Computed values

tetragonal MgTaPdAu [P4mm]
functional: PET-OMat-S (machine-learned potential)
C$_{44}$: 73.68 GPa
polycrystalline Poisson's ratio ν (Hill average): 0.319
isotropic aggregate V$_{P}$: 3.904 km s⁻¹
transverse sound velocity v$_{t}$ of the polycrystalline aggregate: 2.015 km s⁻¹
Debye temperature (elastic): 261.5 K

triclinic C$_{2}$ClNO [P$\bar{1}$], P = 1 GPa
functional: HSE06+D3
volume: 16.7 Å3/atom

LaAuIn5 [P4/mmm]
functional: HSE06 hybrid DFT
ΔH$_{f}$: -0.43 eV atom⁻¹

cubic HgSnBi$_{2}$ [Pm$\bar{3}$m]
functional: HSE06 hybrid DFT
calculated band gap: 0.00 eV

Na2SiSe3 [Cmc21]
functional: DFT (PBEsol)
hole effective mass (harmonic mean over directions): 0.985 mₑ
VRH shear modulus G: 8.36 GPa
E$_{VRH}$: 22.57 GPa
polycrystalline Poisson's ratio ν (Hill average): 0.350
isotropic aggregate V$_{P}$: 3.401 km s⁻¹

triclinic Au$_{3}$Cu$_{3}$P$_{2}$S$_{8}$ [P1]
functional: PET-OMat-S (machine-learned potential)
ΔH$_{f}$: -0.15 eV atom⁻¹

orthorhombic YAg [Cmcm]
functional: DFT (PBEsol)
volume: 23.7 Å3/atom
measured: YAg (Pm-3m): volume = 23.70 Å³/atom (diffraction)

monoclinic Ni$_{2}$AgCu$_{5}$ [C2/m], biaxially strained by +1% in the (010) plane
functional: DFT (PBEsol)
net magnetization: 0.01 μB/atom

tetragonal Co$_{2}$PdSi$_{2}$ [P4/mbm], biaxially strained by -1.2% in the (100) plane
functional: DFT (PBEsol)
density of states N(E) averaged over approximately E$_{F}$ ± 0.2 eV: 0.529 states/eV per atom
E$_{strained}$ − E$_{unstrained}$: 4.149 meV/atom
direction-averaged in-plane stress σ$_{ip}$ (positive for tension): -4.953 GPa

cubic Ba$_{2}$CaMnO$_{6}$ [Fm$\bar{3}$m]
functional: LAK
density of states N(E) averaged over approximately E$_{F}$ ± 0.2 eV: 1.297 states/eV per atom
DOS spin polarization near E$_{F}$: 33.65 %
maximum spin magnetic moment on a single atom: 2.382 μ_B

rhombohedral Fe$_{5}$Al$_{2}$C$_{3}$ [R$\bar{3}$m]
functional: SevenNet-l3i5 (machine-learned potential)
bulk modulus K: 181 GPa

orthorhombic Sc$_{2}$TaNbO$_{8}$ [Pnc2], +2.4% biaxial strain in (001), no Poisson relaxation
functional: HSE06 hybrid DFT
calculated minimum direct band gap: 4.402 eV

tetragonal TiPt$_{8}$ [I4/mmm], +1% strain applied along the [001] axis
functional: MS1
density of states N(E) averaged over approximately E$_{F}$ ± 0.2 eV: 0.908 states/eV per atom

triclinic WSCl$_{4}$ [P$\bar{1}$]
functional: MS0
strong-absorption onset (α = 10 μm⁻¹): 2.337 eV
reflectance at 589 nm: 24.09 %
n(589 nm): 2.918
optical constant k at λ = 589 nm: 0.161
n(193 nm): 1.917
optical constant k at λ = 193 nm: 0.940

tetragonal ordered Ga$_{0.8}$Al$_{0.2}$P [I$\bar{4}$m2]
functional: r2SCAN meta-GGA
median optical excitation energy: 4.975 eV

hexagonal YAg$_{2}$Sb [P6$_{3}$/mmc]
functional: PET-OMat-S (machine-learned potential)
C$_{11}$: 85.89 GPa
C$_{12}$: 106.7 GPa
C$_{13}$: 39.79 GPa
C$_{33}$: 108.2 GPa
C$_{44}$: 26.58 GPa

orthorhombic Mn$_{4}$Co$_{2}$PdNi [Amm2]
functional: PET-OMat-S (machine-learned potential)
remark: without LO-TO splitting
ω$_{max}$(Γ): 289 cm^-1

orthorhombic CoB [Pnma]
functional: optB88-vdW
remark: doubtful: the average over energy may be far from the value at the Fermi level itself, and can even change the other way
density of states N(E) averaged over approximately E$_{F}$ ± 0.2 eV: 0.204 states/eV per atom

SeO2 [P212121], +1.2% shear strain between [100] and [001]
functional: HSE06+D3
mean nearest-neighbor separation: 1.669 angstrom
d$_{min}$(O–first shell): 1.614 angstrom
maximum first-shell bond length around oxygen: 1.842 angstrom

monoclinic Co$_{3}$Au$_{3}$Sn$_{2}$ [Pm]
functional: PBEsol+DMFT
largest long-lived d-shell local moment in the paramagnetic state: 0.679 μ_B
max. instantaneous d moment: 1.511 μ_B
ratio of the quasiparticle effective mass to the band mass: 2.127

rhombohedral CsPbBr$_{3}$ [R$\bar{3}$c]
functional: evGW0@r²SCAN
calculated band gap: 3.46 eV

CdSnSeTe, sheet, +1% biaxial strain in its plane
functional: DFT (PBEsol)
remark: doubtful
E$_{vac}$ − E$_{VBM}$: 4.91 eV

Pb4CdS4Te [I4/m]
functional: HSE06 hybrid DFT
remark: doubtful: it includes the strain energy of another functional's geometry
ΔH$_{f}$: -0.50 eV atom⁻¹

orthorhombic Sc$_{5}$As$_{4}$Te [Immm]
functional: BEEF-vdW
volume: 21.8 Å3/atom